First-principles data

CsSnI3 [Pnma], on the r2SCAN+rVV10 structure by HISS (remark: it relaxed far from the starting structure) => calculated VBM–CBM gap 1.17 eV
AuSe [C2/m] by LAK => a-axis lattice constant 9.054 angstrom, b lattice parameter 3.748 angstrom, lattice constant c 6.610 angstrom, beta 102.88 deg [experiment: a = 8.363 Å (powder X-ray diffraction, on the paper's own axes)]
Fe2MnGa [Fm-3m] by PET-OMATPES (a learned potential that was trained on r2SCAN), at its own relaxed structure and not DFT's (remark: in space group I4/mmm) => ΔE_f -0.10 eV atom⁻¹
wurtzstannite Cu2CdGeS4 by PBE+D3 => calculated VBM–CBM gap 0.46 eV [experiment: band gap 2.04 eV (powder, external quantum efficiency edge)]